Simulation summary

TaMo3SSe7 (No. 6) was studied in GFN1-xTB (tight binding), where its volume equals 19.2 Å³/atom.
Y3C2 (No. 166) was studied in HSE06, where its volume equals 21.5 Å³/atom.
tricalcium divanadate (No. 12) was studied in PET-OMat-S (machine-learned potential), where its volume equals 13.7 Å³/atom.
Within r2SCAN+D3(BJ), carbon dioxide-III (at a pressure of 6 GPa) is found to have a volume of 10.7 Å³/atom. Experiment gives CO2 (Pa-3) at ambient pressure a volume of 14.82 Å³/atom (150 K, diffraction).